Computed values

Pb2ZrO4 (I4/mmm) / DSH / theoretical direct band gap 3.145 eV
Ga<sub>3</sub>In<sub>3</sub>P<sub>2</sub>As<sub>4</sub> (P3m1, trigonal) / N12-SX / theoretical direct band gap 0.931 eV
BaCuTeF (P4/nmm), on the lattice of BaCuSeF / r²SCAN+D3(BJ) / theoretical direct band gap 1.132 eV; vs measured: unstrained BaCuTeF (P4/nmm): band gap = 2.3 eV
NbGaPb<sub>2</sub>O<sub>6</sub> (Fm-3m, cubic) / MS2 / theoretical direct band gap 2.740 eV
ZnCd<sub>2</sub>Mg<sub>3</sub>S<sub>6</sub> (P-4m2, tetragonal) / GLLB-SC / theoretical direct band gap 4.033 eV
Fe2As2TeSe (P-1) / revM11 / theoretical direct band gap 6.218 eV
PtHfSr<sub>2</sub>O<sub>6</sub> (C2/m, monoclinic), at a pressure of 10 GPa / vdW-DF2 / theoretical direct band gap 1.750 eV
RuMg<sub>2</sub>H<sub>6</sub> (Fm-3m, cubic), [111] axis strained uniaxially by +1% / LDA / theoretical direct band gap 2.983 eV
Hf<sub>7</sub>Pb<sub>2</sub>O<sub>16</sub> (R-3, rhombohedral) / MN12-SX / theoretical direct band gap 4.891 eV
Sr<sub>6</sub>TeS<sub>4</sub>Se (C2/m, monoclinic), at a pressure of 1.5 GPa / SCAN+rVV10 / theoretical direct band gap 2.765 eV
BiCu<sub>2</sub>YO<sub>2</sub>Se<sub>2</sub> (Cmm2, orthorhombic), at a pressure of 15 GPa / GGA-PBEsol / theoretical direct band gap 1.684 eV
Mg2Zn6SeSTe6 (Cm), on the lattice of Cd2Zn6SeSTe6 / evGW0@r²SCAN / theoretical direct band gap 2.507 eV
Si2H4O2SSe (Pc), at 3 GPa / DD-RSH-CAM / theoretical direct band gap 5.616 eV
ordered GaTe<sub>0.5</sub>Se<sub>0.5</sub> (P-6m2, hexagonal) / PBEsol+D3(BJ) / theoretical direct band gap 0.225 eV; vs measured: GaTe0.5Se0.5 (alloy, monoclinic, C2/m): band gap = 1.8 eV (nanostructure, photoluminescence)
C<sub>7</sub>H<sub>8</sub>S (P2<sub>1</sub>, monoclinic) / DD-r²SCANH / theoretical direct band gap 6.625 eV
cubic perovskite ZrPbO<sub>3</sub> / HSE / theoretical direct band gap 3.502 eV / median of the energy distribution of optical transitions 7.506 eV